CoNi2Si6 (P-3m1), under biaxial strain of +1.5% in the (0001) plane by revPBE -> volume 13.7 Å³/atom
CdMgTe2 (P-4m2) by PET-OMat-S (machine-learned potential) -> volume 35.4 Å³/atom
c-hafnium(IV) nitride, under biaxial strain of +2% in the (111) plane by PET-MAD-S 1.6 (machine-learned potential) -> volume 11.0 Å³/atom; vs measured: unstrained Hf3N4 (I-43d): volume 10.75 Å³/atom (diffraction)
YO (F-43m) by GGA-PBEsol -> volume 17.7 Å³/atom
willemite-II silicon nitride by SevenNet-0+D3(BJ) (machine-learned potential) -> volume 9.6 Å³/atom; vs measured: Si3N4 (P63/m): volume 10.39 Å³/atom (150 K, diffraction)
CuPd2Sn (P-6m2) by GGA-PBEsol -> volume 17.6 Å³/atom
bcc bismuth by PBE+D4 -> volume 30.4 Å³/atom; vs measured: Bi (R-3m): volume 35.39 Å³/atom (diffraction)
Al2Mo (Fmmm) by PET-OMAD-S (machine-learned potential) -> volume 15.3 Å³/atom
Co3NiSi8 (R-3m), P = 10 GPa by PET-OMAD-S (machine-learned potential) -> volume 11.9 Å³/atom
AlN2Sc (C2/m), under biaxial strain of +3% in the (001) plane by CHGNet 0.3.0 (machine-learned potential) -> volume 10.4 Å³/atom
CoMn (Pm-3m) by PET-OMat-S (machine-learned potential) -> volume 11.6 Å³/atom
NiSi4TiZr2 (Pm), under biaxial strain of -4.5% in the (100) plane by GGA-PBE -> volume 14.9 Å³/atom